Computed values

Mn2Ni2GeSb (space group P-4m2)
functional: r2SCAN
formation energy: -0.30 eV atom⁻¹

Sc₃Ni₂ZnAl₃ (space group P6̄)
functional: r2SCAN
formation energy: -0.63 eV atom⁻¹

Na2S (space group P-62m)
functional: r2SCAN
formation energy: -1.23 eV atom⁻¹
measured: Na2S (Fm-3m): formation enthalpy = -365 kJ/mol (298 K, thermochemical tables)

Rh3CdB (space group Pm-3m)
functional: r2SCAN
formation energy: -0.23 eV atom⁻¹

MgNiMn₂F₈ (space group P2)
functional: PBE
formation energy: -2.46 eV atom⁻¹

Na2Ag2Ge (space group Fdd2)
functional: r2SCAN
formation energy: -0.10 eV atom⁻¹

CsCo₂As₂ (space group I4/mmm)
functional: r2SCAN+rVV10
formation energy: -0.39 eV atom⁻¹

Ca₃Ti₂Ir₂O₁₂ (space group P1)
functional: r2SCAN+rVV10
formation energy: -2.48 eV atom⁻¹

Ca₅Sn₃H (space group I4/mcm)
functional: r2SCAN+rVV10
formation energy: -0.79 eV atom⁻¹

V₃SeCl₇ (space group P3m1)
functional: r2SCAN+U+rVV10
formation energy: -1.37 eV atom⁻¹

Tl₂CdSiTe₄ (space group I4̄2m)
functional: r2SCAN+rVV10
formation energy: -0.35 eV atom⁻¹

LaWRu4Ge3 (space group I4mm)
functional: r2SCAN
formation energy: -0.47 eV atom⁻¹